DFT results

Q: What does DFT-r2SCAN give for LuCuO2 in R-3m (temperature: 300, grain: 20)?
A: The c-axis phonon thermal conductivity κ_ph at room temperature (Boltzmann transport equation, r²SCAN meta-GGA) is 22.14 W/m·K.

Q: What does DFT-r2SCAN give for Al2SbAs in I-42d (temperature: 300)?
A: The c-axis phonon thermal conductivity κ_ph at room temperature (Boltzmann transport equation, r²SCAN meta-GGA) is 40.73 W/m·K and the r2SCAN isotope effect P = (κ_pure − κ_nat)/κ_nat on the lattice thermal conductivity at room temperature is 2.4 %.

Task: estimate the DFT-r2SCAN result for silicon disulfide in Pna21 (temperature: 300).
Answer: c-axis phonon thermal conductivity κ_ph at room temperature (Boltzmann transport equation, r²SCAN meta-GGA) 8.33 W/m·K

Task: estimate the r2SCAN+rVV10 result for RbTlIn2Se4 in P4/nbm (temperature: 300).
Answer: c-axis phonon thermal conductivity κ_ph at room temperature (Boltzmann transport equation, r²SCAN meta-GGA) 1.13 W/m·K

Q: What does DFT-r2SCAN give for MgGaAlO4 in Imma (temperature: 300)?
A: The c-axis phonon thermal conductivity κ_ph at room temperature (Boltzmann transport equation, r²SCAN meta-GGA) is 41.66 W/m·K.

Task: estimate the DFT-r2SCAN result for 4H-gallium(III) nitride (temperature: 300).
Answer: c-axis phonon thermal conductivity κ_ph at room temperature (Boltzmann transport equation, r²SCAN meta-GGA) 162.89 W/m·K
When GaN (wurtzite, P63mc) is measured, the thermal conductivity is 225 W/(m K) (along c, low defect density, natural isotopes).

Task: estimate the r2SCAN+rVV10 result for LiAgGa2Te4 in I-42m (temperature: 300).
Answer: c-axis phonon thermal conductivity κ_ph at room temperature (Boltzmann transport equation, r²SCAN meta-GGA) 1.70 W/m·K

Task: estimate the DFT-r2SCAN result for BeO in P42/mnm (temperature: 300, grain: 20).
Answer: c-axis phonon thermal conductivity κ_ph at room temperature (Boltzmann transport equation, r²SCAN meta-GGA) 300.47 W/m·K
Measurements on BeO (P63mc) find a thermal conductivity of 272 W/(m K) (300 K, 99.5% BeO).

Task: estimate the DFT-r2SCAN result for HfTiGeO6 in P21/c (temperature: 300).
Answer: c-axis phonon thermal conductivity κ_ph at room temperature (Boltzmann transport equation, r²SCAN meta-GGA) 3.37 W/m·K

Task: estimate the r2SCAN+rVV10 result for HgTe5 in P3221 (temperature: 300).
Answer: c-axis phonon thermal conductivity κ_ph at room temperature (Boltzmann transport equation, r²SCAN meta-GGA) 0.66 W/m·K

Task: estimate the DFT-r2SCAN result for LiAgIn2Te4 in I-4 (temperature: 300).
Answer: c-axis phonon thermal conductivity κ_ph at room temperature (Boltzmann transport equation, r²SCAN meta-GGA) 2.54 W/m·K

Q: What does DFT-r2SCAN give for stishovite (silicon dioxide) in P42/mnm (temperature: 300)?
A: The c-axis phonon thermal conductivity κ_ph at room temperature (Boltzmann transport equation, r²SCAN meta-GGA) is 119.55 W/m·K.
Experiment gives it a thermal conductivity of 80 W/(m K) (single crystal, 295 K, time-domain thermoreflectance).

Q: What does DFT-r2SCAN give for caesium tantalate in P4mm (temperature: 300)?
A: The c-axis phonon thermal conductivity κ_ph at room temperature (Boltzmann transport equation, r²SCAN meta-GGA) is 2.03 W/m·K.

Task: estimate the DFT-r2SCAN result for Ag2MgSnSe4 in I-4 (temperature: 300).
Answer: c-axis phonon thermal conductivity κ_ph at room temperature (Boltzmann transport equation, r²SCAN meta-GGA) 0.57 W/m·K

Q: What does DFT-r2SCAN give for LiBe2AlS4 in I-4 (temperature: 300)?
A: The c-axis phonon thermal conductivity κ_ph at room temperature (Boltzmann transport equation, r²SCAN meta-GGA) is 35.22 W/m·K.

Q: What does DFT-r2SCAN give for Cu3TiTa3O11 in Cc (temperature: 300)?
A: The c-axis phonon thermal conductivity κ_ph at room temperature (Boltzmann transport equation, r²SCAN meta-GGA) is 2.11 W/m·K.

Q: What does DFT-r2SCAN give for hafnium(IV) nitride in Cmcm (temperature: 300)?
A: The c-axis phonon thermal conductivity κ_ph at room temperature (Boltzmann transport equation, r²SCAN meta-GGA) is 7.00 W/m·K.

Q: What does DFT-r2SCAN give for CuHgZnGaTe4 in I-4 (temperature: 300)?
A: The c-axis phonon thermal conductivity κ_ph at room temperature (Boltzmann transport equation, r²SCAN meta-GGA) is 2.35 W/m·K.

Task: estimate the r2SCAN+rVV10 result for LuHfPO2 in P3m1 (temperature: 300).
Answer: c-axis phonon thermal conductivity κ_ph at room temperature (Boltzmann transport equation, r²SCAN meta-GGA) 11.58 W/m·K

Q: What does r2SCAN+rVV10 give for CsIn5Te8 in P2 (temperature: 300)?
A: The c-axis phonon thermal conductivity κ_ph at room temperature (Boltzmann transport equation, r²SCAN meta-GGA) is 0.37 W/m·K.

Task: estimate the r2SCAN+rVV10 result for Tl2Sn2TeS4 in C2/c (temperature: 300).
Answer: c-axis phonon thermal conductivity κ_ph at room temperature (Boltzmann transport equation, r²SCAN meta-GGA) 0.62 W/m·K

Task: estimate the DFT-r2SCAN result for zinc blende aluminum nitride (temperature: 300, grain: 20).
Answer: c-axis phonon thermal conductivity κ_ph at room temperature (Boltzmann transport equation, r²SCAN meta-GGA) 312.67 W/m·K
In the lab, AlN (wurtzite, P63mc) shows a thermal conductivity of 180 W/(m K) (ceramic).

Q: What does DFT-r2SCAN give for Mg2AlNbO6 in R3 (temperature: 300)?
A: The c-axis phonon thermal conductivity κ_ph at room temperature (Boltzmann transport equation, r²SCAN meta-GGA) is 7.47 W/m·K.

Q: What does DFT-r2SCAN give for chalcopyrite BeGeAs2 (temperature: 300)?
A: The c-axis phonon thermal conductivity κ_ph at room temperature (Boltzmann transport equation, r²SCAN meta-GGA) is 43.86 W/m·K and the r2SCAN isotope effect P = (κ_pure − κ_nat)/κ_nat on the lattice thermal conductivity at room temperature is 5.9 %.

Q: What does DFT-r2SCAN give for Y3Cu2AuTe6 in P31m (temperature: 300)?
A: The c-axis phonon thermal conductivity κ_ph at room temperature (Boltzmann transport equation, r²SCAN meta-GGA) is 0.88 W/m·K.

Q: What does r2SCAN+rVV10 give for Ba2HgSe3 in Pnma (temperature: 300)?
A: The c-axis phonon thermal conductivity κ_ph at room temperature (Boltzmann transport equation, r²SCAN meta-GGA) is 0.76 W/m·K.

Task: estimate the DFT-r2SCAN result for HgHf2Zr3Ta2O16 in P1 (temperature: 300).
Answer: c-axis phonon thermal conductivity κ_ph at room temperature (Boltzmann transport equation, r²SCAN meta-GGA) 4.68 W/m·K

Task: estimate the r2SCAN+rVV10 result for BeGa2GeP4 in I-42m (temperature: 300).
Answer: c-axis phonon thermal conductivity κ_ph at room temperature (Boltzmann transport equation, r²SCAN meta-GGA) 47.38 W/m·K and Δκ_L/κ_L from natural to isotopically pure composition (r2SCAN+vdW, 300 K) 8.1 %

Q: What does DFT-r2SCAN give for Sr6AuAl7O16 in I-42d (temperature: 300)?
A: The c-axis phonon thermal conductivity κ_ph at room temperature (Boltzmann transport equation, r²SCAN meta-GGA) is 2.94 W/m·K.

Task: estimate the DFT-r2SCAN result for ZnTeO4 in Cmmm (temperature: 300).
Answer: c-axis phonon thermal conductivity κ_ph at room temperature (Boltzmann transport equation, r²SCAN meta-GGA) 22.74 W/m·K

Q: What does r2SCAN+rVV10 give for Tl3ScSi2Te6 in P-31c (temperature: 300)?
A: The c-axis phonon thermal conductivity κ_ph at room temperature (Boltzmann transport equation, r²SCAN meta-GGA) is 0.37 W/m·K.

Task: estimate the DFT-r2SCAN result for Cu2GeO3 in P-1 (temperature: 300).
Answer: c-axis phonon thermal conductivity κ_ph at room temperature (Boltzmann transport equation, r²SCAN meta-GGA) 7.11 W/m·K